Crystal  Space group  Case  Functional  Volume [A^3/atom]  measured
InBiTa₂O₈  No. 2  -  r²SCAN  13  -
Hf2Ir  I4/mmm  -  HSE  19  -
ordered Ga₀.₇₅Al₀.₂₅Sb  No. 38  +2.4% uniaxial deformation along [001]  PET-OMAD-S (machine-learned potential)  29  -
KCuTe  No. 63  -  DFT-LDA  38  KCuTe (P63/mmc): volume 28.57 Å³/atom (diffraction)